Compound & Space group & System & experiment & Functional & Remark & Result \\
\hline
zircon-type holmium(III) phosphate & - & - & highest zone-centre phonon = 1057 cm⁻¹ (Raman) & vdW-DF-cx & without LO-TO splitting & highest zone-center phonon frequency 1038 cm-1 \\
Ca(OH)2 & P-3m1 & - & a = 3.592, c = 4.921 Å (trigonal portlandite, powder XRD) & DFT (r2SCAN) & - & lattice constant a 3.584 Å; lattice constant c 4.838 Å \\
Er3Al5O12 & Ia-3d & - & volume = 10.78 Å³/atom (293 K, diffraction) & revPBE+D3 & - & volume 10.7 Å³/atom \\
Heusler Ru$_{2}$SiTi & - & - & a = 5.96 Å (L2_1, powder, XRD Rietveld refinement) & B3LYP & - & lattice constant a 6.006 Å \\
fluorite-type SrCl2 & Fm-3m & - & refractive index = 1.65 (at 589 nm) & r²SCAN0 & of the electrons alone, at long wavelengths & refractive index 1.63; birefringence 0.000 \\
marcasite iron ditelluride & No. 58 & - & a = 5.29, b = 6.27, c = 3.86 Å (on the paper's own axes) & HSEsol & - & lattice constant a 5.166 Å; lattice constant b 6.178 Å; lattice constant c 3.838 Å \\
Y$_{3}$Ga$_{5}$O$_{12}$ (YGG) & No. 230 & - & - & r²SCAN0 & - & formation energy -2.88 eV/atom \\
cubic ruthenium diselenide & - & - & optical gap = 1.0 eV (298 K) & r²SCAN0 & - & theoretical band gap 2.42 eV \\
FeI2 & P-3m1 & on the r2SCAN+U+rVV10 structure & - & G0W0@r²SCAN with spin-orbit coupling & - & theoretical band gap 1.39 eV \\
Sm$_{2}$O$_{3}$ (samarium sesquioxide) & No. 12 & - & a = 14.16, b = 3.621, c = 8.84 Å (powder X-ray diffraction, on the paper's own axes) & r²SCAN+D3 & - & lattice constant a 14.159 Å; lattice constant b 3.608 Å; lattice constant c 8.830 Å; cell angle β 99.79 degrees \\
CdIn2S4 & Fd-3m & - & - & optB86b-vdW & - & formation energy -0.65 eV/atom \\
V2CAs & P63/mmc & - & a = 3.11, c = 11.3 Å (MAX phase) & r²SCAN0 & - & lattice constant a 3.082 Å; lattice constant c 11.072 Å \\
ferrosilite (iron(II) metasilicate) & No. 61 & - & volume = 10.94 Å³/atom (297 K, diffraction) & rev-vdW-DF2 & it relaxed far from the starting structure & volume 11.1 Å³/atom \\
Co$_{3}$Nb & No. 186 & - & Co3Nb (phase not stated): formation enthalpy = -14.1 kcal/mol (298 K) & DFT-PBE & - & formation energy -0.11 eV/atom \\
γ-Ni$_{31}$Si$_{12}$ & - & - & - & DFT-PBEsol & - & net magnetic moment 0.00 μB/atom \\
full-Heusler Cu$_{2}$InMn & - & - & a = 6.18 Å (L2_1) & B3LYP & - & lattice constant a 6.349 Å \\
AgI$_{3}$O$_{9}$Pd & No. 2 & - & volume = 15.61 Å³/atom (173 K, diffraction) & vdW-DF3-opt2 & - & volume 15.2 Å³/atom \\
perovskite caesium calcium chloride & - & structure from r2SCAN with the rVV10 vdW correction & - & B3LYP & - & theoretical band gap 7.19 eV \\
ZnMn2O4 & I41/amd & - & - & revTPSS & in its own antiferromagnetic order & net magnetic moment 0.00 μB/atom \\
IrS$_{2}$ (iridium disulphide) & No. 62 & - & optical gap = 0.9 eV (298 K) & r²SCAN+rVV10 & - & theoretical band gap 0.63 eV \\
Rh$_{2}$SnTi & No. 139 & - & - & r²SCAN+rVV10 & - & lattice constant a 4.105 Å; lattice constant c 7.294 Å \\
CdTe (cadmium(II) telluride) & - & - & shear modulus = 14.2 GPa, Young's modulus = 37.3 GPa, Poisson's ratio = 0.41 (zincblende), C11 = 53.5 GPa (cubic), C12 = 36.81 GPa (zincblende, 298 K) & r²SCAN0 & - & isotropic shear modulus 15.6 GPa; isotropic Young's modulus 41.6 GPa; isotropic Poisson's ratio 0.336; elastic constant C11 54.6 GPa; elastic constant C12 36.0 GPa; elastic constant C13 36.0 GPa \\
MgCu2-type lanthanum dialuminide & - & - & a = 8.12 Å (Cu2Mg type (C15)) & vdW-DF3-opt2 & - & lattice constant a 8.091 Å \\
Cs$_{2}$Ge$_{3}$Se$_{8}$Zn & No. 19 & - & - & r²SCAN0 & - & formation energy -0.83 eV/atom \\
MgAl2O4 spinel & Fd-3m & on the r2SCAN structure & - & G0W0@r²SCAN & - & theoretical least direct gap 8.74 eV \\
NdPO$_{4}$ (neodymium(III) phosphate) & No. 14 & - & static permittivity = 10.3 (ceramic, microwave frequency) & DFT (LDA) & - & static dielectric constant 10.7 \\
PbTe$_{3}$Tl$_{4}$ & No. 140 & - & a = 8.849, c = 13.059 Å (diffraction) & r²SCAN0 & - & lattice constant a 8.940 Å; lattice constant c 13.330 Å \\
C14 Laves phase Fe$_{2}$Ta & - & - & - & r²SCANh & - & spin moment of Ta 0.40 μB; spin moment of Fe 2.88 μB \\
Ru2Ge3 & P-4c2 & - & a = 5.709 Å (tetragonal Ru2Si3 type, x-ray diffraction) & r²SCAN+rVV10 & - & lattice constant a 5.721 Å; lattice constant c 9.244 Å \\
alpha-Cd3P2 & P42/nmc & - & band gap = 0.56 eV (tetragonal, low temperature, from Kane-model analysis, optical measurements) & revPBE+D3 & - & theoretical least direct gap 0.16 eV \\
CaO$_{3}$Pt & No. 63 & - & - & vdW-DF3-opt2 & - & isotropic shear modulus 75.4 GPa; isotropic Young's modulus 196 GPa; isotropic Poisson's ratio 0.298; elastic constant C11 349 GPa; elastic constant C12 97.8 GPa; elastic constant C13 67.5 GPa \\
B1 rubidium chloride & - & - & formation enthalpy = -435.4 kJ/mol (B1, 298.15 K) & PBE+D3 & - & formation energy -2.10 eV/atom \\